Computed values

In₃GaSe₃S in Pmc2₁, no. 26, atomically thin sheet, 1L nanosheet
functional: HSE06+D3
cleaving energy: 0.19 J m⁻²

indium monotelluride (InTe) in R3̄m, no. 166, atomically thin sheet, 3-layer
functional: vdW-DF2
CBM depth below vacuum: 5.25 eV

DySI in Pmmn, no. 59, atomically thin sheet, 1L nanosheet
functional: r²SCAN+D3(BJ)
remark: not the ground state
ionization energy: 6.69 eV

MoCoGa in F4̄3m, no. 216, W_{Mo} center, sublattice concentration 1/8
functional: optB88-vdW
remark: doubtful: it includes the strain energy of another functional's geometry
substitution energy E_sub: 0.20 eV

NaSrAs in F-43m
functional: HSE
average volume per atom: 31.2 A^3/atom
observed: NaSrAs (P-62m): volume = 27.04 Å³/atom (diffraction)

ScNbCo₂Sb₂ in Pmn2₁, no. 31, (010) surface, 8.4 Å thick film
functional: PBEsol+DMFT
maximum dynamically screened moment of a d shell in the paramagnetic state: 0.125 μ_B
largest unscreened (instantaneous) d-shell local moment: 1.752 μ_B

WRh₃ in P6₃/mmc, no. 194
functional: MGGAC
average DOS within approximately ±0.4 eV of the Fermi level: 0.717 states/eV per atom

KBiS2 in P-3m1, (10-10) surface, 10.5 Å film
functional: HSE
CBM depth below vacuum: 3.14 eV